We ran DFT (PBEsol) on the (111) face of Ni6Pd2N (space group Fm-3m, cubic) (4.2 Å film) and found that its surface energy γ is 2.03 J m⁻².
When a two-dimensional structure of gallium monotelluride (space group R-3m, rhombohedral) (3 layers) is calculated with r²SCAN+D3(BJ), the ionization energy is 4.87 eV. Experiment gives GaTe (C2/m) an ionisation energy of 4.95 eV.
When the (010) face of ZnBe2Se3 (space group Cc, monoclinic) (11.3 Å film) is calculated with hybrid DFT (HSE06), the surface energy γ is 0.44 J m⁻².
We ran PET-OMat-S (machine-learned potential) on MnP-type tungsten monophosphide and found that its atomic volume is 14.7 Å³ per atom. Experimentally, WP (Pnma) has a volume of 14.39 Å³/atom (diffraction).
When a (100) film of Fe2Pd3Ni (about 12 Å thick ({112} on the underlying tetragonal axes)) is calculated with DFT (PBEsol), the lattice parameter a is 3.772 Å, the unit-cell parameter b is 5.260 Å, the average nearest-neighbour interatomic distance is 2.530 Å and the thickness between the outermost atoms is 10.43 Å.
We ran DFT (PBEsol) on a neutral tellurium-on-mercury antisite defect in ordered HgS0.5Te0.5 (space group I-42d, tetragonal) (32-atom cell, from the pure elements) and found that its ΔEf is 1.52 eV.
We ran hybrid DFT (HSE06) on the (101) surface of Pd5Ni (space group P4/mmm) (5.3 Å film) and found that its electronic DOS in a window of about ±0.2 eV centered on the Fermi energy is 0.432 states/eV per atom, its spin polarization around the Fermi energy is -52.54 % and its largest local spin magnetic moment μ_spin is 1.293 μB.
We ran DFT (r2SCAN) on the (110) face of Al6Pd5 (space group C2/m, monoclinic) (11.0 Å film) and found that its work function φ is 4.31 eV.
When YLaO2Te (space group I4mm, tetragonal) is calculated with DFT (PBEsol), the atomic volume is 20.1 Å³ per atom.
When Zn5AgAu8 (space group I-4, tetragonal) is calculated with mTASK, the electronic DOS in a window of about ±0.4 eV centered on the Fermi energy is 0.250 states/eV per atom.
We ran HISS on NiWSi (space group Pnma, orthorhombic) and found that its calculated band-gap energy is 0.00 eV.
When a two-dimensional structure of VSCl (space group C2/m, monoclinic) (1 layer) is calculated with DFT (r2SCAN), the net magnetization is 0.67 μB per atom.
When the (001) face of In2Ti4C (space group I4_1/amd, tetragonal) (19.1 Å film) is calculated with DFT (LDA) (remark: doubtful: it includes the strain energy of another functional's geometry), the surface energy γ is 1.37 J m⁻².
When Th3ZrN4I4 (space group I4mm) is calculated with rev-vdW-DF2, the ρ is 7.446 g/cm³, the average nearest-neighbour interatomic distance is 2.631 Å, the lattice parameter a is 5.704 Å, the unit cell dimension c is 18.52 Å, the mean Th–neighbor distance (4 nearest neighbors) is 2.342 Å and the mean Zr–neighbor distance (4 nearest neighbors) is 2.158 Å.
We ran PBEsol+DMFT on a palladium dopant on a gallium site in wurtzite gallium monoarsenide (space group P6_3mc, hexagonal) (1 in 18) and found that its largest screened d-shell local moment in the paramagnetic phase is 0.055 μB and its largest instantaneous d-shell magnetic moment is 0.679 μB.
We ran HSE06+D3(BJ) on Te substituting for Se (site 7 of 8) in HfZr2TiSe8 (space group P3m1) (1 in 32) and found that its calculated maximum bandgap in the neighbourhood of the Fermi energy is 0.316 eV and its calculated highest occupied to lowest unoccupied eigenvalue gap is 0.316 eV.
When ordered TaW4.5Mo0.5 (space group I4/mmm, tetragonal) is calculated with r²SCAN+SOC, the electronic DOS in a window of about ±0.4 eV centered on the Fermi energy is 0.359 states/eV per atom.
We ran DFT (PBEsol) on Mo substituting for W (site 1 of 2) in Mg3WO6 (space group R-3) (1 in 4) and found that its substitution energy is 1.14 eV.
We ran hybrid DFT (HSE06) on ZnHg2Cd2S5 (space group Cm, monoclinic) and found that its formation energy is -0.56 eV per atom.
When Ag2CaGeS4 (space group I222, orthorhombic) is calculated with DFT (r2SCAN), the strong-absorption onset (α = 10 μm⁻¹) is 2.791 eV, the 589 nm reflectivity is 23.54 %, the real part of the complex refractive index at 589 nm is 2.884, the k at 589 nm is 0.052, the real part of the complex refractive index at 193 nm is 2.241 and the k at 193 nm is 1.807.
We ran DFT (PBEsol) on a gold dopant on a nickel site in Ga3Ni2Ru (space group P4/mmm, tetragonal) (1 in 8) and found that its electronic DOS in a window of about ±0.4 eV centered on the Fermi energy is 0.435 states/eV per atom.
When a cadmium dopant on a gallium site in SnAl3Ga2Ba5 (space group P-6m2, hexagonal) (1 in 6) is calculated with MACE-MPA-0 (machine-learned potential), the substitution energy is 0.42 eV.
When AgMgCsS2 (space group Cmme, orthorhombic) is calculated with DFT (r2SCAN), the 50th-percentile optical transition energy is 6.489 eV.
When Cs3Bi3S3TeSe2 (space group Cm) is calculated with hybrid DFT (HSE06), the compression modulus is 26 GPa.